We ran LDA on orthorhombic Ga4P3As (Amm2) (at 1.5 GPa) and found that its volume is 20.0 A^3/atom.
We ran SevenNet-l3i5 (machine-learned potential) on tetragonal LiLaRu2O6 (P4/mmm) and found that its volume is 12.3 A^3/atom.
We ran LDA on WMo (Cmme) (at 3 GPa) and found that its calculated electronic band gap is 0.00 eV.
When monoclinic CsRbZrBr3I3 (C2) is calculated with PBEsol, the volume is 38.5 A^3/atom.
We ran PBEsol on cubic Cs2RbInF6 (Fm-3m) and found that its Poisson's ratio (Voigt–Reuss–Hill average) is 0.353, its polycrystalline longitudinal sound velocity is 3.219 km s⁻¹, its v_t (polycrystal) is 1.535 km s⁻¹ and its Debye temperature from elastic wave velocities is 186.7 K.
When Ga2SeS (P-6m2) (-1% uniaxial strain along [1-100]) is calculated with PBE+D3(BJ), the average lateral strain is 0.229 %.
Measurements on AgBr (Fm-3m) find a bulk modulus of 40.6 GPa. When B3 silver bromide is calculated with PBEsol, the bulk modulus B is 37 GPa.
When rhombohedral Ga2ScAlO6 (R3) is calculated with r2SCAN (remark: doubtful: it includes the strain energy of another functional's geometry), the enthalpy of formation is -2.82 eV/atom.
When orthorhombic InAl2SbAs2 (Imm2) is calculated with HSE06@PBE, the calculated lowest direct bandgap is 0.908 eV.
We ran PBE0 on rhombohedral BiSbTe3 (R3m) and found that its calculated electronic band gap is 0.78 eV.
We ran PBEsol on CeAlSn (I41md) and found that its volume is 24.9 A^3/atom.
We ran PET-OMAD-S (machine-learned potential) on rhombohedral CsRbClI (R3m) and found that its G_Hill is 5.54 GPa, its modulus of elasticity (Hill average) is 14.40 GPa, its C11 is 18.79 GPa, its C12 is 7.04 GPa, its C13 is 10.07 GPa and its C33 is 16.38 GPa.
When MgBa2TeO6 (Fm-3m) is calculated with PBE, the enthalpy of formation is -2.30 eV/atom.
In the lab, unstrained LiCaAlF6 (P-31c) shows a = 5.008, c = 9.643 Å. In the lab, unstrained LiCaAlF6 (trigonal, P-31c) shows a density of 2.99 g/cm³ (300 K). When colquiriite LiCAF (-0.75% biaxial strain in the (0001) plane) is calculated with PBEsol, the cell parameter a is 4.966 Å, the c lattice constant is 9.705 Å, the calculated density is 3.012 g/cm³, the avg. NN distance r_NN is 1.885 Å, the shortest Li–X distance (X in the first shell) is 1.990 Å and the first-shell Li bond distance (max.) is 1.990 Å.
In experiments on unstrained LiH (Fm-3m), the volume is 8.16 Å³/atom (diffraction). When cubic lithium hydride (LiH) (Fm-3m) (+2% biaxial strain in the (001) plane) is calculated with MACE-MPA-0 (machine-learned potential), the volume is 8.2 A^3/atom.
We ran LDA on monoclinic CoPt7Ni6 (C2/m) (+0.5% uniaxial strain along [001]) and found that its cell parameter a is 8.023 Å, its cell length b is 3.756 Å, its c lattice constant is 11.90 Å, its calculated density is 16.75 g/cm³, its avg. NN distance r_NN is 2.574 Å and its shortest Ni–X distance (X in the first shell) is 2.568 Å.